DFT results

At the DFT-LDA level, MgZnSe₂ (P3m1) (P3m1 chemical order, 38% hetero-pairs) shows an atomic volume of 23.5 Å^3/atom.
At the PBE+D3(BJ) level, Ta₃WS₇Se (P3m1) shows an atomic volume of 18.5 Å^3/atom.
At the GGA-PBE level, CuPt-type InGaAs₂ (under biaxial strain of +3% in the (0001) plane) shows an atomic volume of 28.2 Å^3/atom.
According to r²SCAN, W2MoSi6 (I4/mmm) has an atomic volume of 13.4 Å^3/atom.
When Nd2NiO4 (I4/mmm) at ambient pressure is measured, the volume is 12.96 Å³/atom (diffraction). According to GGA-PBE, Nd₂NiO₄ (I4/mmm) (at 6 gigapascals) (remark: not the ground state) has an atomic volume of 12.3 Å^3/atom.
According to GFN1-xTB (tight binding), SnGeC₁₄ (Amm2) has an atomic volume of 7.2 Å^3/atom.
At the PET-MAD-S 1.6 (machine-learned potential) level, ZrWTe₈ (P422) (under biaxial strain of +2.4% in the (001) plane) shows an atomic volume of 32.3 Å^3/atom.
At the rev-vdW-DF2 level, alpha-ScHO₂ shows an atomic volume of 9.9 Å^3/atom.
At the GGA-PBE level, ZnTaSbO₆ (F-43m) shows an atomic volume of 13.6 Å^3/atom.
At the GGA-PBE level, Pt₄Pd (R-3m) (under biaxial strain of +1.6% in the (0001) plane) shows an atomic volume of 15.7 Å^3/atom.
At the GGA-PBE level, LaScS₂Cl₂ (R3m) (at 6 gigapascals) shows an atomic volume of 22.1 Å^3/atom.
According to DFT-LDA, GaTaO₄ (gallium orthotantalate) (P3₁21) has an atomic volume of 16.9 Å^3/atom.